compound & space group & case & functional & result & experiment \\
\hline
F$_{6}$GeMg & P$\bar{3}$1c & fixed MgTiF$_{6}$ cell & MVS & calculated direct gap E$_{g}$,dir 7.294 eV & - \\
Ca$_{2}$O$_{4}$Sn & Pbam & +3% equibiaxial strain in (001) & rigid-ion Morse (force field) & average volume per atom 14 Å³ per atom & unstrained Ca2O4Sn (Pbam): volume 13.02 Å³/atom (diffraction) \\
FeVW & P4/nmm & - & MACE-MPA-0 (machine-learned potential) & enthalpy of formation -0.1 eV per atom & - \\
Hg$_{4}$MgS$_{8}$Zn$_{3}$ & P3m1 & - & r2SCAN meta-GGA & calculated direct gap E$_{g}$,dir 0.861 eV & - \\